DFT results

When Bi3SbS4O4 (space group Amm2) is calculated with r2SCAN, the average volume per atom is 18.6 A^3/atom. When BiSe2 (space group Ibam) is calculated with HSE06, the average volume per atom is 27.8 A^3/atom. We ran MACE-MPA-0 (machine-learned potential) on TaSi (space group Cmcm) and found that its average volume per atom is 14.9 A^3/atom. We ran r²SCAN+SOC on PbSnSSe (space group No. 160) (at 0.5 GPa) and found that its average volume per atom is 26.8 A^3/atom. When PH₂F₃ (space group No. 63) (at 2 GPa) is calculated with optB88-vdW, the average volume per atom is 10.0 A^3/atom. When Rb2HgZnF6 (space group Fm-3m) is calculated with PET-MAD-S 1.6 (machine-learned potential), the average volume per atom is 16.0 A^3/atom. We ran MACE-MPA-0 (machine-learned potential) on NbMoPtAl₅ (space group No. 25) and found that its average volume per atom is 15.2 A^3/atom. We ran rev-vdW-DF2 on ordered Hf₀.₅Ti₀.₅Si (space group No. 38) and found that its average volume per atom is 16.0 A^3/atom. When rhombohedral perovskite potassium niobate is calculated with optPBE-vdW, the average volume per atom is 13.4 A^3/atom. Experimentally, KNbO3 (P4mm) has a volume of 12.98 Å³/atom (diffraction). We ran r2SCAN on AuO (space group No. 88) and found that its average volume per atom is 14.3 A^3/atom. We ran PBEsol on CaTaNO₂ (space group No. 99) and found that its average volume per atom is 13.0 A^3/atom. We ran SOGGA11 on La₂Zn₃Ge (space group No. 25) and found that its average volume per atom is 24.6 A^3/atom. When InSb₃N₂As₂ (space group No. 156) is calculated with optB86b-vdW (remark: doubtful: it relaxed to a cell whose proportions differ from the given one's by over 8%), the average volume per atom is 24.9 A^3/atom. When Rb₂PdF₅ (space group No. 123) is calculated with PET-MAD-S 1.6 (machine-learned potential), the average volume per atom is 19.1 A^3/atom. We ran r2SCAN on CuAuZnSnSe₄ (space group No. 82) and found that its average volume per atom is 24.5 A^3/atom. When La₃SnO (space group No. 221) is calculated with BLYP, the average volume per atom is 27.7 A^3/atom. We ran PET-OMAD-S (machine-learned potential) on lanthanum aluminate (LaAlO₃) (space group No. 11) (remark: doubtful: it relaxed to a cell whose proportions differ from the given one's by over 8%) and found that its average volume per atom is 14.7 A^3/atom. When LaAlO3 (Pm-3m) is measured, the volume is 11.08 Å³/atom (diffraction). When Rb₂SnBrCl₃I₂ (space group No. 42) is calculated with PBEsol, the average volume per atom is 34.4 A^3/atom. When ordered SnS₀.₅Te₀.₅ (space group No. 8) is calculated with mBEEF, the average volume per atom is 29.2 A^3/atom. When HfWMo2Te8 (space group C2) is calculated with rVV10, the average volume per atom is 27.6 A^3/atom. When Na₂AuCoO₄ (space group No. 8) (biaxial ε∥ = +0.75%, (100) plane) is calculated with HSE06, the average volume per atom is 14.5 A^3/atom. We ran TM on KLiCdS₂ (space group No. 156) and found that its average volume per atom is 22.8 A^3/atom. When Ti₃Ni₂Ga (space group No. 123) is calculated with PBEsol, the average volume per atom is 13.8 A^3/atom. When SbInSe₃ (space group No. 161) is calculated with r2SCAN, the average volume per atom is 28.9 A^3/atom.